Q: What does PBEsol give for ordered Ga0.75Al0.25P in Amm2, No. 38 (at 3 GPa)?
A: The volume is 20 Å³ per atom.

Task: estimate the PBE result for cotunnite-type ZrO2 in Pnma.
Answer: volume 10 Å³ per atom
Measurements on ZrO2 (P21/c) find a volume of 11.73 Å³/atom (298 K, diffraction).

Q: What does r²SCAN give for ScNa3F2Cl4 in I4/mmm, No. 139?
A: The volume is 30 Å³ per atom.

Task: estimate the PBE result for titanium arsenide in P63/mmc, No. 194 (+1% biaxial strain parallel to (0001)).
Answer: volume 18 Å³ per atom